DFT results

Task: estimate the HSE result for CdSn2O2I2 [C2/m].
Answer: calculated smallest direct gap 2.526 eV

Q: What does GGA-PBEsol give for CsSrCO₃F [P-6m2] (under biaxial strain of -3% in the (11-20) plane)?
A: The volume is 16.6 Å³ per atom.

Q: What does GGA-PBEsol give for Ru₂Al₂Co [R3m] (remark: doubtful)?
A: The net magnetic moment is 0.16 μB per atom.

As measured, unstrained Li3PO4 (Pmn21) has a volume of 9.72 Å³/atom (diffraction).
Task: estimate the LDA result for beta-Li₃PO₄ [Pmn2₁] ([100] axis strained uniaxially by -2%).
Answer: volume 9.1 Å³ per atom

Task: estimate the r²SCAN result for Nb₃VO₈ [Pmmm] (uniaxial [100] strain of -2.4%, laterally clamped).
Answer: net magnetic moment 0.24 μB per atom

Task: estimate the SOGGA11 result for A-type Pu₂O₃ ([11-20] axis strained uniaxially by +3.6%) (remark: doubtful).
Answer: density of states within about 0.2 eV of the Fermi level 1.800 states/eV per atom and spin polarisation near the Fermi level 100 %

Q: What does BEEF-vdW give for Cr4Mo3 [C2/m] (+2.25% biaxial strain in the (001) plane)?
A: The calculated band gap is 0.00 eV.

Task: estimate the r²SCAN result for Bi₂SbS₂ [C2/m] (under biaxial strain of +3% in the (001) plane).
Answer: energy relative to the unstrained cell 7.655 meV/atom and mean in-plane stress, positive in tension 1.365 GPa

Q: What does HSE06+D3 give for ICl₃ [P-1] (at a pressure of 0.5 GPa)?
A: The calculated smallest direct gap is 2.893 eV and the hole mass (harmonic mean over directions) is 2.037 m_e.

Task: estimate the HSEsol result for Sc₅Sb₄Se [I4/m].
Answer: density of states within about 0.2 eV of the Fermi level 0.204 states/eV per atom

Q: What does r²SCAN give for Sn₂HgZn₂Se₅ [R3m]?
A: The volume is 29.3 Å³ per atom.

Task: estimate the LDA result for C₈H₇BrS₂ [P-1] (remark: doubtful: it includes the strain energy of another functional's geometry).
Answer: formation energy 0.00 eV per atom